Calculated properties

We ran GGA-PBEsol on ordered Hf0.8Ti0.2B (Immm) and found that its average volume per atom is 13 Å³ per atom. We ran GGA-PBE on SrBaRu2O6 (I-42m) and found that its average volume per atom is 13 Å³ per atom. When Mo2Ru3 (R-3m) is calculated with RPBE, the average volume per atom is 15 Å³ per atom. We ran GGA-PBEsol on ordered Hf0.5Zr0.25Ti0.25O2 (Cm) and found that its average volume per atom is 13 Å³ per atom. Experiment gives unstrained PbTiO3 (P4mm) a volume of 12.66 Å³/atom (90 K, diffraction). When tetragonal PbTiO3 (P4mm) (+2.4% uniaxial strain along [001]) is calculated with GGA-PBE, the average volume per atom is 14 Å³ per atom. When ordered W0.5Mo0.5S1.5Te0.5 (P3m1) (-3% biaxial strain in the (0001) plane) is calculated with PBE+D3(BJ), the average volume per atom is 18 Å³ per atom. As measured, unstrained Li2ZnSnSe4 (Pc) has a volume of 24.45 Å³/atom (296 K, diffraction). We ran GGA-PBE on Li2ZnSnSe4 (I-4) (+2% biaxial strain in the (001) plane) and found that its average volume per atom is 26 Å³ per atom. When ordered Cd0.25Hg0.25Zn0.5Se (P3m1) (-1% biaxial strain in the (11-20) plane) is calculated with GGA-PBE, the average volume per atom is 27 Å³ per atom. When Hf3S2Se3Te (P3m1) (+2.4% biaxial strain in the (0001) plane) is calculated with PBE+D3(BJ), the average volume per atom is 25 Å³ per atom. In experiments on CoSe (P63/mmc) at ambient pressure, the volume is 15.12 Å³/atom (diffraction). We ran PET-OMat-S (machine-learned potential) on CoSe (P63/mmc) (at 8 GPa) and found that its average volume per atom is 14 Å³ per atom. Experimentally, unstrained Cs2PdF6 (Fm-3m) has a volume of 20.25 Å³/atom (diffraction). When Cs2PdF6 (Fm-3m) (-1% uniaxial strain along [111]) is calculated with GGA-PBEsol, the average volume per atom is 20 Å³ per atom. We ran GGA-PBEsol on InGaTe3 (P63/mmc) and found that its average volume per atom is 31 Å³ per atom. We ran r²SCAN on HfTaSi2 (Pmm2) (at 2.5 GPa) and found that its average volume per atom is 16 Å³ per atom. We ran PET-MAD-S 1.6 (machine-learned potential) on Ge3SnSe2Te2 (Pmmm) and found that its average volume per atom is 26 Å³ per atom. When Be2Cr (P6_3/mmc) (-1.6% biaxial strain in the (10-10) plane) is calculated with GGA-PBE (remark: doubtful), the average volume per atom is 9 Å³ per atom. We ran GGA-PBEsol on InGaAlSb3 (Imm2) and found that its average volume per atom is 31 Å³ per atom. When Si3CO8 (C2) is calculated with SevenNet-0 (machine-learned potential), the average volume per atom is 12 Å³ per atom. We ran PBE+D3(BJ) on PbZnO2 (P4/nmm) (+2% biaxial strain in the (001) plane) and found that its average volume per atom is 18 Å³ per atom. Experiment gives Au (Fm-3m) a volume of 16.88 Å³/atom (293 K, diffraction). When Au (Fm-3m) is calculated with r²SCAN, the average volume per atom is 18 Å³ per atom. Experiment gives KAsO2 (Pbcm) a volume of 18.03 Å³/atom (diffraction). We ran GGA-PBE on KAsO2 (R-3m) and found that its average volume per atom is 15 Å³ per atom. When Fe2Pt3Ni3 (Pmmm) is calculated with PET-OMat-S (machine-learned potential), the average volume per atom is 13 Å³ per atom. In experiments on NbAs (I41md), the volume is 17.39 Å³/atom (diffraction). We ran optB88-vdW on NbAs (I4_1md) and found that its average volume per atom is 18 Å³ per atom. We ran r²SCAN on SnZrO3 (P4mm) and found that its average volume per atom is 14 Å³ per atom. When ordered SrHf0.5Ti0.5O3 (P4/mmm) (at 6 GPa) is calculated with PET-OMAD-S (machine-learned potential), the average volume per atom is 12 Å³ per atom. We ran r²SCAN on LaY (R3m) (-0.5% biaxial strain in the (0001) plane) and found that its average volume per atom is 35 Å³ per atom. Experiment gives SnO2 (P42/mnm) a volume of 11.92 Å³/atom (diffraction). When fluorite-type SnO2 is calculated with LDA, the average volume per atom is 11 Å³ per atom. Measurements on unstrained ZnS (15-layer polytype, R3m) find a volume of 19.85 Å³/atom (diffraction). We ran Stillinger-Weber (force field) on 15R-ZnS (R3m) (-1.2% uniaxial strain along [11-20]) and found that its average volume per atom is 20 Å³ per atom. When LaIn6 (P4/nbm) (+1.5% uniaxial strain along [100]) is calculated with GGA-PBEsol, the average volume per atom is 27 Å³ per atom. Experiment gives unstrained MoP (P-6m2) a volume of 14.35 Å³/atom (diffraction). We ran GGA-PBE on WC-type MoP (+1.2% uniaxial strain along [11-20]) and found that its average volume per atom is 15 Å³ per atom. We ran GGA-PBE on BeZnSi2P4 (I-4) (at 4 GPa) and found that its average volume per atom is 17 Å³ per atom. When LiInCl4 (R-3m) (at 6 GPa) is calculated with PET-OMAD-S (machine-learned potential), the average volume per atom is 19 Å³ per atom. We ran GGA-PBEsol on TiPt3Al8 (C222) and found that its average volume per atom is 16 Å³ per atom.